Simulation summary

NbYO4 (P21) (under biaxial strain of -3% in the (001) plane, other dimensions fixed) was studied in TPSS (remark: doubtful), where its conduction-band effective mass equals 1.31 m₀.

In2TeSe (R3m) was studied in r2SCAN+rVV10, where its calculated direct gap Eg,dir equals 0.488 eV.

Within PET-OMat-S (machine-learned potential), 4H-Si (P63/mmc) is found to have a Voigt–Reuss–Hill shear modulus of 63.97 GPa, a VRH Young's modulus of 155.2 GPa, an elastic modulus C11 of 179.7 GPa, an elastic modulus C12 of 53.57 GPa, an elastic modulus C13 of 36.64 GPa and an elastic modulus C33 of 197.0 GPa. As measured, Si (Fd-3m) has a shear modulus of 66.5 GPa. As measured, Si (phase not stated) has a Young's modulus of 160 GPa (polycrystal, microscale structure).

zinc-blende GaN (F-43m) was studied in GFN1-xTB (tight binding), where its volume per atom equals 13 Å³ per atom. In the lab, GaN (P63mc) shows a volume of 11.52 Å³/atom (diffraction).